| crystal | symmetry | functional | result | lab value |
|---|---|---|---|---|
| cadmium tin telluride (CdSn4Te5) | P3m1 | r2SCAN+rVV10 | computed minimum direct band gap 0.72 eV | - |
| Li4SrAs2 | R-3m | HSE06 | computed minimum direct band gap 2.15 eV | - |
| barium cadmium antimonide (BaCd2Sb2) | P-3m1 | HSE06 | computed minimum direct band gap 0.49 eV | - |
| trifluoramine oxide | P-3m1 | HSE06 | computed minimum direct band gap 7.53 eV | - |
| chalcopyrite CuGaSe2 | I-42d | HSE06 | computed minimum direct band gap 1.36 eV; ρ_calc 5.46 g/cm^3; formation energy with respect to competing phases -93 meV/atom | band gap = 1.68 eV (bulk), density = 5.56 g/cm³ (chalcopyrite) |
| SrRhIO6 | P312 | HSE06 | computed minimum direct band gap 3.68 eV | - |
| lithium calcium germanate | I-42m | HSE06 | computed minimum direct band gap 6.22 eV | - |
| Cs2CuHCl6 | C2/m | HSE06 | computed minimum direct band gap 1.95 eV | - |
| LaAcO2Te | I4mm | r2SCAN | computed minimum direct band gap 2.71 eV | - |
| bismuth oxysulfide | I4/mmm | r2SCAN+rVV10 | computed minimum direct band gap 1.98 eV | - |
| Ge5Te3Br4 | Imm2 | HSE06 | computed minimum direct band gap 1.47 eV | - |
| magnesium thioaluminate | R-3m | HSE06 | computed minimum direct band gap 3.17 eV | MgAl2S4 (Pnma): band gap = 4.33 eV (single crystal, 13 K, optical absorption) |
| AlBr3 | Imm2 | HSE06 | computed minimum direct band gap 4.36 eV | - |
| scheelite-type lutetium arsenate | - | HSE06 | computed minimum direct band gap 5.87 eV | - |
| Cs3YSb2O6 | P-3m1 | HSE06 | computed minimum direct band gap 3.89 eV | - |
| Sr3BP3 | P63/m | r2SCAN | computed minimum direct band gap 1.59 eV | - |
| α-Al2O3 | R-3c | HSE06 | computed minimum direct band gap 8.10 eV | band gap = 8.8 eV (α (sapphire)) |
| BaCdTe2 | P21/c | r2SCAN+rVV10 | computed minimum direct band gap 1.63 eV | - |
| lithium calcium scandium oxide (LiCa2ScO4) | C2 | r2SCAN | computed minimum direct band gap 3.46 eV | - |
| In2Te3 | Imm2 | r2SCAN+rVV10 | computed minimum direct band gap 0.62 eV | In2Te3 (F-43m): smallest direct gap = 1.14 eV (298 K) |
| zinc molybdenum sulfide (ZnMo3S4) | P1 | HSE06 | computed minimum direct band gap 1.88 eV | - |
| CsIF | I4/mmm | HSE06 | computed minimum direct band gap 2.94 eV | - |
| thallium hexafluorogermanate | P-3m1 | HSE06 | computed minimum direct band gap 6.28 eV; ρ_calc 6.41 g/cm^3; formation energy with respect to competing phases 5 meV/atom | - |
| post-aragonite strontium carbonate | Pmmn | HSE06 | computed minimum direct band gap 6.75 eV | - |